First-principles data

compound; symmetry; system; theory; remark; result; lab value
La₂Au₄AgAl; R-3m; -; DFT-PBEsol; -; electronic density of states near the Fermi level (within about 0.2 eV) 0.507 states/eV per atom; -
Cd₂Au; I4/mcm; -; PET-MAD-S 1.6 (machine-learned potential); -; softest optical mode frequency at q = 0 (negative if unstable) 48.75 1/cm; -
FeB2; P6/mmm; +2.4% uniaxial strain along [0001]; DFT-PBEsol; -; strain averaged over the two transverse directions -0.639 %; -
Tl₃Br₂I; P-6m2; +0.5% axial strain in the [0001] direction; DFT-PBEsol; -; total (electronic + ionic) dielectric constant 17.7; -
NiZnGa₂; P-3m1; at 6 GPa; PET-MAD-S 1.6 (machine-learned potential); without LO-TO splitting; top zone-centre optical mode 307 1/cm; -
yttrium cobaltite (YCoO₃); R-3c; -; TPSS; doubtful; reciprocal of the direction-averaged inverse hole effective mass 2.600 mₑ; -
Pd2Au3In2Ge3; P2/m; -; DFT-PBEsol; -; formation energy -0.14 eV atom⁻¹; -
hP12-tungsten diboride; -; -; DFT-PBE; -; electronic density of states near the Fermi level (within about 0.4 eV) 0.281 states/eV per atom; -
TiTaW₂Mo₄; R-3m; -; DFT-PBE; doubtful: it includes the strain energy of another functional's geometry; formation energy -0.12 eV atom⁻¹; -
ordered In₀.₂Ga₀.₄Al₀.₄As; I-4m2; (001) plane strained biaxially by +3%; revPBE; doubtful: the gap is so narrow that the bands may be crossed or inverted; computed direct band gap 0.059 eV; -
WTa₆; Fmmm; -; PET-OMat-S (machine-learned potential); -; compression modulus 197 GPa; -
titanium orthosilicate (TiSiO₄); C222₁; -; PW91; doubtful: it includes the strain energy of another functional's geometry; formation energy -2.89 eV atom⁻¹; -
TaTi₃Si₄; Pmmm; (100) plane strained biaxially by -2.4%; MACE-MPA-0 (machine-learned potential); -; atomic volume 14.6 A^3/atom; -
half-Heusler ZrCoBi; -; -; DFT-PBE; -; softest optical mode frequency at q = 0 (negative if unstable) 170.9 1/cm; -
NiSc; Pm-3m; (001) plane strained biaxially by +3%; DFT-r2SCAN; -; "average electron speed at the Fermi level 6.072 10⁵ m/s; strain energy per atom 12.97 meV/atom; mean in-plane stress σ∥ (positive = tensile) 4.636 GPa"; -
nickel antimonide (NiSb); P6₃/mmc; wurtzite starting geometry; TPSS; doubtful; average electron speed at the Fermi level 5.560 10⁵ m/s; -
ZnSnO2; P4mm; at 2 GPa; PBE+D3(BJ); -; atomic volume 15.6 A^3/atom; -
Ga8Se5S3; P3m1; -; PBE+D3(BJ); without LO-TO splitting; top zone-centre optical mode 335 1/cm; -
Mg2CdZnO4; P3m1; P3m1 order with 30% unlike pairs; DFT-r2SCAN; -; formation energy -2.14 eV atom⁻¹; -
CsCoPO₄; P2₁; -; PBE+U; -; net magnetic moment μ 0.00 Bohr magnetons per atom; -
ScAlO3; R3m; +2% uniaxial strain along [11-20]; rigid-ion Morse (force field); -; "strain energy per atom 2.721 meV/atom; tension-positive uniaxial stress 4.185 GPa"; -
rutile tungsten dioxide; P4₂/mnm; at 2.5 GPa; DFT-PBEsol; -; atomic volume 10.9 A^3/atom; WO2 (P21/c) at ambient pressure: volume = 11.09 Å³/atom (diffraction)
SnMoS₂Se₂; P3m1; -; DFT-PBE; -; electronic density of states near the Fermi level (within about 0.2 eV) 0.248 states/eV per atom; -
GeSi₂N₄; Pm; (001) plane strained biaxially by +3%; DFT-PBEsol; -; "maximum distance from Ge to its first-shell neighbors 1.857 Å; out-of-plane strain normal to (001) -2.386 %"; -
tetrairon nitride (Fe₄N); Pm-3m; -; DFT-PBEsol; -; net magnetic moment μ 1.54 Bohr magnetons per atom; saturation moment per atom = 1.8 μB
AgAl₃; C2/m; relaxed from P-1; DFT-PBE; -; atomic volume 16.8 A^3/atom; -
RbV₂O₅; Pmmn; -; DFT-PBEsol; without LO-TO splitting; top zone-centre optical mode 1020 1/cm; -
ordered Cd₀.₅Hg₀.₅Te; P-4m2; -; DFT-HSE06; -; computed direct band gap 0.571 eV; -
GaAl₂BN₄; Pmm2; at 2 GPa; rev-vdW-DF2; -; atomic volume 12.7 A^3/atom; -
SnWO5; I4mm; at 3 GPa; DFT-r2SCAN; -; computed band-gap energy 2.57 eV; -
Mg₂AsBr; R3m; -; DFT (LDA); -; atomic volume 27.3 A^3/atom; -
indium monotelluride (InTe); P-6m2; -; DFT (LDA); -; softest optical mode frequency at q = 0 (negative if unstable) 23.12 1/cm; -